Simulation summary

Sn₃GeO₈ in Pmmm by revTPSS (remark: doubtful: it includes the strain energy of another functional's geometry) -> energy relative to the Immm order 17.33 meV/atom
WMo₂ in Fmmm, +4.5% strain along [001], no Poisson relaxation by DFT-PBE -> density of states within about 0.2 eV of the Fermi level 0.586 states/eV per atom, mean Fermi velocity 7.156 10⁵ m/s
alpha-PbO2-type tin(IV) oxide in Pbcn, under 6 GPa by PW91 -> mean electron effective mass 0.18 m_e; vs experimental value: SnO2 (P42/mnm) at ambient pressure: electron mass 0.3 m_e (density-of-states)
Mo₃Al₈ in C2/m, uniaxially strained by -3% along [010] by DFT (r2SCAN) -> volume 14.7 Å³/atom
wurtzite zinc monosulfide by DFT (r2SCAN) -> mean electron effective mass 0.20 m_e; vs experimental value: electron mass 0.28 m_e (experimental value quoted from Madelung's 1992 compilation)
calcium titanium trioxide in P4mm by DFT-PBEsol -> volume 11.7 Å³/atom; vs experimental value: CaTiO3 (Pnma): volume 11.17 Å³/atom (diffraction)
Sc₃InGa₂N₆ in Cm, (001) biaxial strain, ε = -1.5% by MACE-MPA-0 (machine-learned potential) -> volume 10.9 Å³/atom
CuFe₂Co₂Ni₇ in P4̄m2 by MACE-MPA-0 (machine-learned potential) -> volume 11.2 Å³/atom
Si₃Ge₈C in Pm by DFT (LDA) -> density of states within about 0.4 eV of the Fermi level 0.097 states/eV per atom
ε-FeSi in P213, -0.8% biaxial strain in the (001) plane by SevenNet-l3i5 (machine-learned potential) -> volume 10.9 Å³/atom
germanium(II) sulfide, free-standing 2D crystal by MACE-MPA-0 (machine-learned potential) (remark: without LO-TO splitting) -> highest zone-center phonon frequency 303 cm-1
willemite-II trisilicon tetranitride in I4̄3d, +1.5% strain along [111], no Poisson relaxation by DFT-PBEsol (remark: doubtful: the k-points may have missed a band edge, or a crossing of bands) -> mean electron effective mass 0.70 m_e; vs experimental value: Si3N4 (amorphous): electron mass 0.5 m_e (film, approximate value)
Nb₂SSe₃ in P3m1 by DFT (LDA) -> density of states within about 0.2 eV of the Fermi level 0.922 states/eV per atom
Be₈MnZn₄ in I4/mmm by DFT-PBE -> formation energy 0.13 eV/atom
Pb₃HfSn₂S₉ in Cmmm by PET-MAD-S 1.6 (machine-learned potential) (remark: without LO-TO splitting) -> highest zone-center phonon frequency 433 cm-1
In₃GaP₄ in Amm2, Amm2 ordered phase by DFT-PBEsol -> lattice constant a 4.075 Å, lattice constant b 8.161 Å, lattice constant c 11.56 Å, density 4.649 g/cm³, mean distance to the nearest neighbour 2.453 Å
Sc₃AlN in Pm3̄m by DFT-PBEsol -> density of states within about 0.2 eV of the Fermi level 0.457 states/eV per atom
orthorhombic silicon(IV) selenide in Ibam, (001) biaxial strain, ε = -0.75% by r2SCAN+D3(BJ) -> hole mass (harmonic mean over directions) 1.250 m_e, energy relative to the unstrained cell 0.326 meV/atom, mean in-plane stress, positive in tension -0.196 GPa
ZnHgS₂ in P4̄m2 by DFT-PBEsol -> lowest optical phonon at the zone centre (negative if imaginary) 39.90 cm⁻¹
AgCu2Sn in F-43m by DFT-PBEsol (remark: without LO-TO splitting) -> highest zone-center phonon frequency 165 cm-1
BaPd₂SbBi in Pmm2, (001) biaxial strain, ε = -1.2% by DFT-PBE -> longest distance from Pd to its first shell of neighbours 2.816 Å, strain normal to the (001) plane 1.387 %
NiVAsO₆ in Cc by SevenNet-l3i5 (machine-learned potential) -> shear modulus (Hill average) 30.23 GPa, Young's modulus (Hill average) 77.07 GPa, Poisson's ratio (Hill average) 0.275, longitudinal speed of sound in a polycrystal 5.039 km/s, transverse speed of sound in a polycrystal 2.808 km/s, elastic Debye temperature 390.9 K
CdPbSeTe in P3m1 by DFT-PBE -> lowest optical phonon at the zone centre (negative if imaginary) 15.43 cm⁻¹
CuNi2O4 in Fd-3m by MACE-MPA-0 (machine-learned potential) -> volume 10.1 Å³/atom